Computed values

Ac3Sn in Pm-3m, (110) surface | DFT (PBE) | specific surface energy 0.68 J m⁻²
half-Heusler LiAlSi | r²SCAN+rVV10 | formation energy -0.25 eV/atom
YNiGe2(131) slab in #63 | PET-MAD (on structures that it relaxed, not DFT) | dissociative adsorption barrier of gas-phase H2 (MLIP, on MLIP-relaxed structures) 0.00 eV | ΔE‡(H2* dissociation, MLIP//MLIP) 0.30 eV
BaScInSe4 in #62 | hybrid DFT (HSE06) | calculated smallest direct band-gap energy E_g,dir 2.14 eV
Na2Al2O(BO3)2 in #163 | DFT (r2SCAN) | total magnetic moment per atom 0.00 Bohr magnetons per atom
Cd(IO3)2 in #9 | r²SCAN+rVV10 | average volume per atom 14.2 Å^3/atom [measured: Cd(IO3)2 (P212121): volume 15.86 Å³/atom (diffraction)]
SmCo2Ge2 in #139 | DFT (r2SCAN) | crystallographic density D_x 8.44 g/cm^3 | ΔE vs. competing phases -47 meV/atom | electronic density of states at the Fermi level N(E_F) 0.52 per eV per atom
RbYZnTe3 in #63, point defect H_i | r²SCAN+rVV10, against HSE06's band edges | donor ionization energy ΔE_D from the conduction band edge 1.21 eV | acceptor transition level relative to the valence band maximum 0.89 eV | ionisation energy of the defect's deepest level with respect to the closer band edge 0.89 eV